{"compound": "SrMn(SO₄)₂", "space_group": "R-3", "method": "r2SCAN+U", "shortest S–O bond length [Å]": 1.48, "shortest Mn–O bond length [Å]": 2.19, "shortest Sr–O bond length [Å]": 2.82}
{"compound": "C22H14N2", "space_group": "P-1", "method": "r2SCAN+rVV10", "average volume per atom [Å³ per atom]": 10.5, "measured": "volume 11.31 Å³/atom (173 K, diffraction)"}
{"compound": "MoRh₂Ir", "space_group": "Amm2", "method": "DFT-r2SCAN", "formation energy per atom [eV atom⁻¹]": -0.30}
{"compound": "SrPd2GaAl", "space_group": "P4/nmm", "method": "DFT-r2SCAN", "worst-axis ρ0λ [×10⁻¹⁶ Ω m²]": 23.0}
{"compound": "FeCo₅Ni₂", "space_group": "I4/mmm", "method": "DFT-r2SCAN", "average volume per atom [Å³ per atom]": 10.8}
{"compound": "Cs₂HfCl₅F", "space_group": "I4mm", "method": "r2SCAN+rVV10", "E_above_hull [meV/atom]": 20, "cohesion energy [eV atom⁻¹]": 4.37, "ρ_calc [g/cm³]": 4.00, "formation enthalpy with spin-orbit coupling [eV atom⁻¹]": -2.623}
{"compound": "Sc₃Ni₂Au", "space_group": "P4/mmm", "method": "DFT-r2SCAN", "Vzz at the Ni nucleus [×10²¹ V/m²]": 0.08, "(Vxx − Vyy)/Vzz at the Ni site": 0.00, "size of the Ni NMR quadrupolar coupling CQ [MHz]": 0.303, "maximum nickel nuclear quadrupole resonance (NQR) frequency [MHz]": 0.152}
{"compound": "KTlMo₂O₈", "space_group": "P-3m1", "method": "DFT-r2SCAN", "electron density-of-states effective mass [m₀]": 15, "conduction band effective density of states Nc at 300 K [cm^-3]": 1.5e+21, "ΔE to next CB [eV]": 1.14, "hole effective mass [m₀]": 4.6, "hole density-of-states effective mass [m₀]": 13, "effective density of states in the valence band at 300 K [cm^-3]": 1.1e+21}